[r2SCAN+SOC] Sc4ZrAg [P4/mmm], +2.4% biaxial strain in the (001) plane, other dimensions held: electronic density of states near the Fermi level (within about 0.2 eV) = 1.402 states/eV per atom
[DFT (LDA)] C23H12F3NO6S4 [P-1]: effective mass of electrons = 4.68 m0
[rVV10] C10H8Br2F2N2Pd [P-1, No. 2]: calculated minimum direct energy gap = 2.371 eV
[DFT-r2SCAN] MnCo3Ga2 [P-3m1, No. 164], +1.2% uniaxial strain along [1-100]: volume = 12 Å³ per atom
[vdW-DF-cx] RbLiCrO4 [P31c, No. 159]: calculated minimum direct energy gap = 3.013 eV
[r2SCAN-L] TaTi5Fe2 [P-4m2, No. 115] (remark: doubtful: it includes the strain energy of another functional's geometry): ΔHf = 0.0 eV atom⁻¹
[optB88-vdW] Sb4Se3 [R-3m, No. 166]: electronic density of states near the Fermi level (within about 0.4 eV) = 0.108 states/eV per atom
[mBEEF] YHfN2 [R-3m]: electronic density of states near the Fermi level (within about 0.2 eV) = 0.214 states/eV per atom, mean Fermi velocity ⟨vF⟩ = 9.012 10⁵ m/s
[r2SCAN+rVV10] CoCu5Al4 [P3m1, No. 156]: magnetization M = 0.2 μB per atom
[optB88-vdW] MnS2 [P63mc, No. 186], -3.6% biaxial strain in the (0001) plane, other dimensions held: electronic density of states near the Fermi level (within about 0.2 eV) = 0.534 states/eV per atom, spin polarization near the Fermi level = -10.86 %, maximum spin magnetic moment on a single atom = 2.573 μ_B; vs lab value: unstrained MnS2 (pyrite, Pa-3): ordered moment = 5 μB (for Mn)
[rVV10] ZnMnSi [P4/nmm] (remark: not the ground state): ΔHf = -0.1 eV atom⁻¹
[DFT-r2SCAN] TaMoN [P4/nmm, No. 129], at 3 GPa: unit-cell edge length a = 3.073 Å, cell length c = 7.802 Å, theoretical density = 13.12 g/cm³, mean distance to the closest neighbouring atom = 2.190 Å, shortest center-to-vertex distance in the Mo coordination polyhedron = 2.185 Å, distance from Mo to its farthest first-shell neighbor = 2.185 Å; vs lab value: TaMoN (Z phase, filled θ-CuTi type, P4/nmm) at ambient pressure: a = 3.081, c = 7.8 Å
[DFT-HSE06] SnSi4O9 [C2, No. 5]: shortest center-to-vertex distance in the O coordination polyhedron = 1.600 Å, distance from O to its farthest first-shell neighbor = 1.866 Å
[PBEsol+DMFT] MgMnSn2O6 [R3, No. 146]: highest long-lived on-site d-electron moment in the paramagnetic (PM) phase = 4.854 μ_B, maximum equal-time d-shell moment = 4.869 μ_B
[GW (G0W0 from PBE)] HfSn4S4Se6 [P3m1]: calculated VBM–CBM gap = 1.1 eV
[MVS] CrSi2 [P4/mmm, No. 123] (remark: not the ground state): calculated VBM–CBM gap = 0.0 eV; vs lab value: CrSi2 (P6222): band gap = 0.34 eV (300 K, bulk sample)
[rev-vdW-DF2] SiSe2 [Ibam] (remark: doubtful: it relaxed to a cell whose proportions differ from the given one's by over 8%): median of the energy distribution of optical transitions = 5.629 eV
[PBEsol+D3] ordered Cd0.25Zn0.75O [R-3m, No. 166], -2% biaxial strain in the (0001) plane: calculated minimum direct energy gap = 0.402 eV; vs lab value: Cd0.25Zn0.75O (alloy, P63mc): band gap = 2.46 eV (film, near-band-edge luminescence)
[r2SCAN+D3(BJ)] GaS [R-3m, No. 166]: calculated minimum direct energy gap = 2.093 eV; vs lab value: GaS (3-layer polytype, R-3m): band gap = 2.55 eV (film, room-temperature photoluminescence)
[MACE-MPA-0 (machine-learned potential)] MnCo4Ni4 [I4/mmm, No. 139]: shear modulus (VRH average) = 93.37 GPa, Young's modulus (Voigt–Reuss–Hill average) = 238.5 GPa, single-crystal elastic constant C11 = 326.9 GPa, single-crystal elastic constant C12 = 69.51 GPa, single-crystal elastic constant C13 = 138.6 GPa, single-crystal elastic constant C33 = 258.1 GPa
[DFT-HSE06] Zn7S3Se4 [Imm2, No. 44], +1% biaxial strain in the (001) plane: calculated VBM–CBM gap = 2.6 eV
[DFT (LDA)] Ca2MgNi4Al3 [P-4m2, No. 115]: electronic density of states near the Fermi level (within about 0.2 eV) = 0.533 states/eV per atom
[DFT-r2SCAN] LaSO [Cmce, No. 64], -1.2% biaxial strain in the (010) plane (remark: doubtful): harmonic mean of the directional hole effective masses = 0.969 m0
[GW (G0W0 from PBE)] B2PAs [P3m1, No. 156], +2.4% biaxial strain in the (0001) plane, other dimensions held: calculated minimum direct energy gap = 2.768 eV
[DFT-PBEsol] Ru2Pt [P-3m1], at 20 GPa: electronic density of states near the Fermi level (within about 0.2 eV) = 1.152 states/eV per atom, spin polarization near the Fermi level = -6.64 %, maximum spin magnetic moment on a single atom = 1.134 μ_B
[PET-MAD-S 1.6 (machine-learned potential)] WAs2 [Cmc21, No. 36]: shear modulus (VRH average) = 104.8 GPa, Young's modulus (Voigt–Reuss–Hill average) = 255.1 GPa, structural energy difference relative to the C2/m form = 52.72 meV per atom, isotropic Poisson ratio (VRH) = 0.217, polycrystalline P-wave velocity = 5.195 km s⁻¹, vt (polycrystal) = 3.125 km s⁻¹
[PET-OMAD-S (machine-learned potential)] Zn2LaSi2 [P4/mmm, No. 123]: single-crystal elastic constant C44 = 30.97 GPa, isotropic Poisson ratio (VRH) = 0.301, polycrystalline P-wave velocity = 4.713 km s⁻¹, vt (polycrystal) = 2.514 km s⁻¹, θD from elastic constants = 319.1 K
[DFT-HSE06] Pb6Cd4Se4TeS5 [Pm, No. 6], -4.5% uniaxial strain along [100]: volume = 26 Å³ per atom
[PET-OMat-S (machine-learned potential)] Nb5Pt [C2/m]: ΔHf = -0.2 eV atom⁻¹
[DFT-PBEsol] CaTaN2 [I41/amd, No. 141]: electronic density of states near the Fermi level (within about 0.2 eV) = 0.300 states/eV per atom, shear modulus (VRH average) = 127.0 GPa, Young's modulus (Voigt–Reuss–Hill average) = 317.3 GPa, single-crystal elastic constant C11 = 439.3 GPa, single-crystal elastic constant C12 = 108.0 GPa, single-crystal elastic constant C13 = 80.77 GPa
[rVV10] Pb2GeCl6 [C2/m], on the lattice of Pb2GeBr6: calculated minimum direct energy gap = 2.677 eV
[DFT-PBEsol] CoPt2Ni9 [P-3m1, No. 164], +1% biaxial strain in the (0001) plane: relative change in the (0001) interplanar spacing = -0.662 %